First-principles data

Task: estimate the GW (G₀W₀@HSE06) result for orthorhombic Ga2Al2PAs3 (No. 38) (lattice fixed to that of Ga2Al2PSb3).
Answer: calculated band gap 1.04 eV

Q: What does HISS give for chalcopyrite magnesium germanium phosphide?
A: The calculated band gap is 2.38 eV.
When MgGeP2 (sphalerite, F-43m) is measured, the band gap is 2.0 eV.

Q: What does HSE06 give for tetragonal KCaSb (No. 129)?
A: The calculated band gap is 2.15 eV.

Task: estimate the HSE06 result for monoclinic SrAgO2 (No. 12).
Answer: calculated band gap 1.56 eV

Task: estimate the r2SCAN+rVV10 result for hexagonal TaNiCu (No. 187).
Answer: calculated band gap 0.00 eV

Q: What does HSE06 give for rhombohedral NaBa2AgBr6 (No. 146)?
A: The calculated band gap is 4.38 eV.

Q: What does LDA give for In2AlP2Sb (P3m1) (on the lattice of In2AlP2As)?
A: The calculated band gap is 0.40 eV.

Task: estimate the optB86b-vdW result for tetragonal Zr4AuAg (No. 123).
Answer: calculated band gap 0.00 eV

Task: estimate the HSE06 result for rhombohedral Mg3Cd4S5Se2 (No. 160) (lattice fixed to that of Mg3Zn4S5Se2).
Answer: calculated band gap 2.91 eV

Q: What does HSE06 give for tetragonal RbMg4SbBi2 (No. 123)?
A: The calculated band gap is 1.28 eV.

Q: What does PBEsol+SOC give for tetragonal DyIrSi3 (No. 107) (uniaxial [100] strain of -1%)?
A: The calculated band gap is 0.00 eV.

Q: What does TASK give for rhombohedral LiYSSe (No. 160)?
A: The calculated band gap is 2.93 eV.

Task: estimate the LDA result for InGaB2P3Sb (Cm).
Answer: calculated band gap 0.00 eV

Q: What does HSE06 give for monoclinic BaSrBi10 (No. 12)?
A: The calculated band gap is 0.00 eV.

Q: What does mBJ give for monoclinic InGeS3 (No. 12)?
A: The calculated band gap is 1.31 eV.

Task: estimate the DD-r2SCANH+SOC result for orthorhombic Rb2Li2TeSe (No. 74) (uniaxial [001] strain of +2%).
Answer: calculated band gap 3.80 eV

Q: What does WC give for rhombohedral SrNiCu2 (No. 160)?
A: The calculated band gap is 0.00 eV.

Task: estimate the LDA result for B4CO4 (I-4) (at 2.5 GPa).
Answer: calculated band gap 5.30 eV

Task: estimate the HISS+SOC result for orthorhombic SrCa2As2P (No. 38).
Answer: calculated band gap 0.87 eV

Q: What does r2SCAN+D3(BJ)-ATM give for tetragonal barium aluminate (No. 88)?
A: The calculated band gap is 3.12 eV.
Experimentally, BaAl2O4 (P63) has an optical gap of 6.5 eV (roughly, at 10 K, by ultraviolet excitation spectroscopy, on a powder).

Task: estimate the LDA result for tetragonal LuLi2GaS4 (No. 82).
Answer: calculated band gap 2.91 eV

Q: What does r2SCAN give for rhombohedral SrCaZrPbO6 (No. 146)?
A: The calculated band gap is 2.96 eV.

Q: What does HSE06 give for FeCo2AlC (P4/mmm) (+2% biaxial strain in the (100) plane)?
A: The calculated band gap is 0.00 eV.

Task: estimate the mTASK result for rhombohedral MgAgCl3 (No. 148).
Answer: calculated band gap 5.29 eV

Task: estimate the r2SCAN result for orthorhombic Sr6SiGeO2 (No. 44) (at 2 gigapascals).
Answer: calculated band gap 0.36 eV

Task: estimate the B3LYP result for tetragonal RbLi2CuSe2 (No. 107).
Answer: calculated band gap 3.73 eV

Task: estimate the revTPSS result for orthorhombic CuPSe (No. 31).
Answer: calculated band gap 0.00 eV

Task: estimate the PBE0 result for monoclinic In4AlGaP2As4 (No. 8) (+1.5% (001) biaxial strain) (remark: doubtful: the k-mesh, or the interpolation on it, may be too coarse).
Answer: calculated band gap 1.30 eV

Task: estimate the LDA result for MoFe5 (C2/m).
Answer: calculated band gap 0.00 eV

Q: What does PBEsol give for orthorhombic HfNb5Pd2 (No. 71) (-1% (100) biaxial strain)?
A: The calculated band gap is 0.00 eV.

Q: What does PBEsol give for monoclinic Ti2V3C4 (No. 12)?
A: The calculated band gap is 0.00 eV.

Q: What does HSE06 give for AgNi2In (P63/mmc) (on the lattice of MgNi2In)?
A: The calculated band gap is 0.00 eV.